Simulation summary

r2SCAN50 run on HfMnF6 (space group Fm-3m), Nb_Hf, 1 out of 4 (remark: doubtful: the run may have ended in a false, metastable or unconverged electronic or spin state) finished: calculated widest DOS gap near the Fermi level E_F = 4.243 eV, calculated E_LUMO − E_HOMO = 0.000 eV
DFT (r2SCAN) run on CsCdCl2Br (space group P4/mmm), neutral Cl vacancy, 40-atom cell finished: calculated widest DOS gap near the Fermi level E_F = 1.971 eV, calculated E_LUMO − E_HOMO = 0.000 eV
hybrid DFT (HSE06) run on rhombohedral perovskite LAO finished: calculated widest DOS gap near the Fermi level E_F = 5.334 eV, calculated E_LUMO − E_HOMO = 5.334 eV [observed: band gap 5.6 eV (single crystal, optical measurement)]
hybrid DFT (HSE06) run on CsCuS (space group Cmcm) finished: calculated widest DOS gap near the Fermi level E_F = 2.782 eV, calculated E_LUMO − E_HOMO = 2.782 eV
sX-LDA run on bismuth oxytelluride (Bi2O2Te) (space group I4/mmm), Ge_Te, 1 out of 5 finished: calculated widest DOS gap near the Fermi level E_F = 0.226 eV, calculated E_LUMO − E_HOMO = 0.226 eV
WC run on half-Heusler PtTiGe (space group F-43m), Be_Pt, 1 out of 8 finished: calculated widest DOS gap near the Fermi level E_F = 0.655 eV, calculated E_LUMO − E_HOMO = 0.000 eV
DFT (PBEsol) run on TiSc2O5 (space group Cmc21), Mn_Sc (site 1 of 2), 1 out of 12 finished: calculated widest DOS gap near the Fermi level E_F = 1.032 eV, calculated E_LUMO − E_HOMO = 1.032 eV
r2SCANh run on Zn7S4Te3 (space group R3m), neutral S vacancy (site 2 of 4), 42-atom cell finished: calculated widest DOS gap near the Fermi level E_F = 0.931 eV, calculated E_LUMO − E_HOMO = 0.931 eV
hybrid DFT (HSE06) run on spinel ZnGa2O4 (space group Fd-3m), Re substituting for Ga, 25% Re finished: calculated widest DOS gap near the Fermi level E_F = 2.322 eV, calculated E_LUMO − E_HOMO = 0.341 eV, total spin magnetic moment of the cell = 2 μB, largest on-site spin moment = 1.846 μB
DFT (PBEsol) run on Y3Sc2InN6 (space group Cm), P substituting for N (next to 2 In, 3 Sc and 1 Y), 1 in 12 finished: calculated widest DOS gap near the Fermi level E_F = 0.357 eV, calculated E_LUMO − E_HOMO = 0.357 eV
DFT (r2SCAN) run on Y2C3N6 (space group R-3c), Ba_Y, 1 out of 8 finished: calculated widest DOS gap near the Fermi level E_F = 4.121 eV, calculated E_LUMO − E_HOMO = 0.042 eV
DFT-LDA run on Sn2InSbSe5 (space group P21), Tl substituting for Sn (2-fold site), 1 in 8 finished: calculated widest DOS gap near the Fermi level E_F = 0.732 eV, calculated E_LUMO − E_HOMO = 0.000 eV
r2SCAN+D3(BJ) run on W2S3Se (space group P21/m), N substituting for S (site 2 of 3), 8.33% N finished: calculated widest DOS gap near the Fermi level E_F = 0.265 eV, calculated E_LUMO − E_HOMO = 0.000 eV
B3LYP run on Ga8As5Sb3 (space group Pmm2) finished: calculated widest DOS gap near the Fermi level E_F = 0.840 eV, calculated E_LUMO − E_HOMO = 0.840 eV
hybrid DFT (HSE06) run on 3R-silver indium oxide finished: calculated widest DOS gap near the Fermi level E_F = 1.619 eV, calculated E_LUMO − E_HOMO = 1.619 eV [observed: band gap 1.9 eV (α, delafossite)]
DD-RSH-CAM run on Rb2AsH (space group Cmcm), Cs_Rb, 1 out of 16 finished: calculated widest DOS gap near the Fermi level E_F = 2.533 eV, calculated E_LUMO − E_HOMO = 2.533 eV
DD-r2SCANH run on HfCr2CaO6 (space group R3) finished: calculated widest DOS gap near the Fermi level E_F = 4.708 eV, calculated E_LUMO − E_HOMO = 4.708 eV, largest on-site spin moment = 2.576 μB
hybrid DFT (HSE06) run on Zn3S2Te (space group Imm2), neutral Te_S, calculated in a cell of 30 atoms finished: calculated widest DOS gap near the Fermi level E_F = 2.290 eV, calculated E_LUMO − E_HOMO = 2.290 eV
DD-r2SCANH run on Pt2HfS3Se3 (space group P3m1), Br_S (site 1 of 3), 1 out of 12 (remark: doubtful: the moment doesn't fit the electron count, so bands are partly filled on this k-mesh) finished: calculated widest DOS gap near the Fermi level E_F = 0.397 eV, calculated E_LUMO − E_HOMO = 0.000 eV, total spin magnetic moment of the cell = 0.504 μB, largest on-site spin moment = 0.066 μB
r2SCAN+D3(BJ) run on In3CuP2Te2 (space group P-4m2), Ge_P, 1 out of 8 finished: calculated widest DOS gap near the Fermi level E_F = 0.430 eV, calculated E_LUMO − E_HOMO = 0.000 eV
rVV10 run on BSF (space group P21/m), Se_S, 1 out of 16 finished: calculated widest DOS gap near the Fermi level E_F = 2.817 eV, calculated E_LUMO − E_HOMO = 2.817 eV
DFT-LDA run on ordered Ga0.75Al0.25P0.5Sb0.5 (space group Cmm2) finished: calculated widest DOS gap near the Fermi level E_F = 0.203 eV, calculated E_LUMO − E_HOMO = 0.203 eV
DD-r2SCANH run on Al2B5N7 (space group C2), P substituting for N (site 1 of 4), 14.3% P finished: calculated widest DOS gap near the Fermi level E_F = 4.576 eV, calculated E_LUMO − E_HOMO = 4.576 eV
hybrid DFT (HSE06) run on CdK2AsH (space group P21/m) finished: calculated widest DOS gap near the Fermi level E_F = 1.724 eV, calculated E_LUMO − E_HOMO = 1.724 eV